{"compound": "ordered Sc0.25Ga0.25Al0.5N", "space_group": "Pm", "method": "r2SCAN", "mass per unit volume [g cm⁻³]": 4.019, "average nearest-neighbour interatomic distance [angstrom]": 1.916, "lattice parameter a [angstrom]": 5.151, "lattice parameter b [angstrom]": 3.220, "c-axis length [angstrom]": 5.597, "angle between the a and c axes of the conventional cell [degrees]": 90.18}
{"compound": "Mn2Sb2Te5", "space_group": "P-3m1", "system": "alternating spin-up and spin-down (10-11) planes", "method": "rev-vdW-DF2", "mass per unit volume [g cm⁻³]": 6.402, "average nearest-neighbour interatomic distance [angstrom]": 2.929}
{"compound": "KYO2", "space_group": "R-3m", "method": "PBEsol", "mass per unit volume [g cm⁻³]": 4.219, "average nearest-neighbour interatomic distance [angstrom]": 2.411, "lattice parameter a [angstrom]": 3.437, "c-axis length [angstrom]": 18.46, "average of the 6 shortest interatomic distances from the Y site [angstrom]": 2.292, "measured": "a = 3.47, c = 18.6 Å (α-NaFeO2 type)"}
{"compound": "niobia", "space_group": "P2/m", "method": "PBEsol", "mass per unit volume [g cm⁻³]": 4.601, "average nearest-neighbour interatomic distance [angstrom]": 1.918, "lattice parameter a [angstrom]": 3.830, "lattice parameter b [angstrom]": 3.844, "c-axis length [angstrom]": 6.748, "angle between the a and c axes of the conventional cell [degrees]": 105.1, "measured": "density 4.55 g/cm³ (H-Nb2O5), a = 21.08, b = 3.83, c = 19.33 Å (298 K, powder X-ray diffraction, on the paper's own axes)"}
{"compound": "ilmenite TiFeO3", "method": "PBE", "mass per unit volume [g cm⁻³]": 4.793, "average nearest-neighbour interatomic distance [angstrom]": 1.936, "lattice parameter a [angstrom]": 5.084, "c-axis length [angstrom]": 14.09, "shortest Fe nearest-neighbor distance [angstrom]": 2.059, "measured": "density 4.75 g/cm³ (ilmenite, specific gravity of mineral), a = 5.087, c = 14.092 Å (ilmenite, powder, hexagonal setting)"}
{"compound": "orthorhombic lanthanum scandium oxide", "space_group": "Pnma", "method": "LDA", "mass per unit volume [g cm⁻³]": 6.025, "average nearest-neighbour interatomic distance [angstrom]": 2.129, "lattice parameter a [angstrom]": 5.722, "lattice parameter b [angstrom]": 7.973, "c-axis length [angstrom]": 5.603, "average of the 6 shortest interatomic distances from the Sc site [angstrom]": 2.079, "measured": "density 5.786 g/cm³ (perovskite, from unit-cell volume), a = 5.791, b = 8.095, c = 5.68 Å (diffraction, on the paper's own axes)"}
{"compound": "ordered InP0.5As0.5", "space_group": "P-4m2", "method": "r2SCAN", "mass per unit volume [g cm⁻³]": 5.144, "average nearest-neighbour interatomic distance [angstrom]": 2.587}
{"compound": "Lu3GaN4", "space_group": "Pm-3m", "method": "PBEsol", "mass per unit volume [g cm⁻³]": 10.92, "average nearest-neighbour interatomic distance [angstrom]": 2.313, "lattice parameter a [angstrom]": 4.625, "average of the 6 shortest interatomic distances from the Lu site [angstrom]": 2.313}
{"compound": "ZnGeAl", "space_group": "P4mm", "method": "PBEsol", "mass per unit volume [g cm⁻³]": 5.243, "average nearest-neighbour interatomic distance [angstrom]": 2.646, "lattice parameter a [angstrom]": 2.857, "c-axis length [angstrom]": 6.402, "average of the 9 shortest interatomic distances from the Ge site [angstrom]": 2.814}
{"compound": "NiRhCuAl", "space_group": "F-43m", "method": "PBE", "mass per unit volume [g cm⁻³]": 8.246, "average nearest-neighbour interatomic distance [angstrom]": 2.545, "lattice parameter a [angstrom]": 5.878, "average of the 8 shortest interatomic distances from the Rh site [angstrom]": 2.545}
{"compound": "Re2WTaTe8", "space_group": "Pm", "method": "PBE+D3(BJ)", "mass per unit volume [g cm⁻³]": 9.943, "average nearest-neighbour interatomic distance [angstrom]": 2.717, "lattice parameter a [angstrom]": 6.284, "lattice parameter b [angstrom]": 3.469, "c-axis length [angstrom]": 13.47, "angle between the a and c axes of the conventional cell [degrees]": 91.09}
{"compound": "TaNb2AsO10", "space_group": "Amm2", "method": "r2SCAN", "mass per unit volume [g cm⁻³]": 4.501, "average nearest-neighbour interatomic distance [angstrom]": 1.806, "lattice parameter a [angstrom]": 6.969, "lattice parameter b [angstrom]": 6.953, "c-axis length [angstrom]": 9.162, "average of the 5 shortest interatomic distances from the As site [angstrom]": 1.779}
{"compound": "Ir2PtNiSi4", "space_group": "Pm", "method": "PBE", "mass per unit volume [g cm⁻³]": 10.89, "average nearest-neighbour interatomic distance [angstrom]": 2.397, "lattice parameter a [angstrom]": 5.368, "lattice parameter b [angstrom]": 3.525, "c-axis length [angstrom]": 6.046, "angle between the a and c axes of the conventional cell [degrees]": 90.43}
{"compound": "Ga3AlAs4", "space_group": "P3m1", "method": "PBE", "mass per unit volume [g cm⁻³]": 4.692, "average nearest-neighbour interatomic distance [angstrom]": 2.485, "lattice parameter a [angstrom]": 4.052, "c-axis length [angstrom]": 13.34, "average of the 4 shortest interatomic distances from the As site [angstrom]": 2.488}
{"compound": "V5MoN6", "space_group": "P-6m2", "method": "r2SCAN", "mass per unit volume [g cm⁻³]": 6.826, "average nearest-neighbour interatomic distance [angstrom]": 2.069, "lattice parameter a [angstrom]": 2.763, "c-axis length [angstrom]": 15.99, "average of the 6 shortest interatomic distances from the V site [angstrom]": 2.069}
{"compound": "GaAl5P6", "space_group": "P3m1", "method": "PBEsol", "mass per unit volume [g cm⁻³]": 2.647, "average nearest-neighbour interatomic distance [angstrom]": 2.364, "lattice parameter a [angstrom]": 3.857, "c-axis length [angstrom]": 19.02, "average of the 4 shortest interatomic distances from the P site [angstrom]": 2.367}
{"compound": "YHfRu2", "space_group": "P4/mmm", "method": "PBE", "mass per unit volume [g cm⁻³]": 10.65, "average nearest-neighbour interatomic distance [angstrom]": 2.838, "lattice parameter a [angstrom]": 3.300, "c-axis length [angstrom]": 6.726, "average of the 8 shortest interatomic distances from the Y site [angstrom]": 2.959}
{"compound": "Zr3W3Al2C4", "space_group": "P-3m1", "method": "PBE", "mass per unit volume [g cm⁻³]": 9.264, "average nearest-neighbour interatomic distance [angstrom]": 2.303, "lattice parameter a [angstrom]": 3.149, "c-axis length [angstrom]": 19.35, "mean distance between the Zr site and its first-shell neighbors [angstrom]": 2.280}
{"compound": "CaNiO2", "space_group": "R-3m", "method": "PBE", "mass per unit volume [g cm⁻³]": 4.790, "average nearest-neighbour interatomic distance [angstrom]": 2.211, "lattice parameter a [angstrom]": 3.248, "c-axis length [angstrom]": 14.89, "average of the 6 shortest interatomic distances from the Ca site [angstrom]": 2.335}
{"compound": "ScPb2SbO6", "space_group": "Fm-3m", "system": "(001)-plane biaxial strain: +4.5%", "method": "PBEsol", "mass per unit volume [g cm⁻³]": 7.978, "average nearest-neighbour interatomic distance [angstrom]": 2.180, "shortest bond length from Sb to its first coordination sphere [angstrom]": 1.949, "first-shell Sb bond distance (max.) [angstrom]": 2.045, "strain along the (001) plane normal [%]": -2.545}
{"compound": "wurtzite MgTe", "space_group": "P63mc", "system": "started as Cmc21", "method": "PBE", "mass per unit volume [g cm⁻³]": 3.660, "average nearest-neighbour interatomic distance [angstrom]": 2.817, "lattice parameter a [angstrom]": 4.607, "c-axis length [angstrom]": 7.499, "shortest Mg nearest-neighbor distance [angstrom]": 2.817, "measured": "density 3.86 g/cm³ (wurtzite, calculated density), a = 4.529 Å (wurtzite)"}
{"compound": "cubic Sr2ZnMoO6", "system": "under uniaxial strain of +2% in the [001] direction", "method": "LDA", "mass per unit volume [g cm⁻³]": 6.014, "average nearest-neighbour interatomic distance [angstrom]": 2.068, "shortest bond length from O to its first coordination sphere [angstrom]": 1.879, "first-shell O bond distance (max.) [angstrom]": 2.076, "strain averaged over the two transverse directions [%]": -0.607}
{"compound": "cubic cesium lead trifluoride", "space_group": "Pm-3m", "system": "(001)-plane biaxial strain: -1%", "method": "PBE", "mass per unit volume [g cm⁻³]": 5.706, "average nearest-neighbour interatomic distance [angstrom]": 2.631, "shortest bond length from F to its first coordination sphere [angstrom]": 2.423, "first-shell F bond distance (max.) [angstrom]": 2.460, "strain along the (001) plane normal [%]": 0.499, "measured": "unstrained CsPbF3 (Pm-3m): density 6 g/cm³"}
{"compound": "ScB7N8", "space_group": "P-6m2", "method": "PBE+D3(BJ)", "mass per unit volume [g cm⁻³]": 2.446, "average nearest-neighbour interatomic distance [angstrom]": 1.552, "lattice parameter a [angstrom]": 2.688, "c-axis length [angstrom]": 25.25, "average of the 3 shortest interatomic distances from the Sc site [angstrom]": 1.552}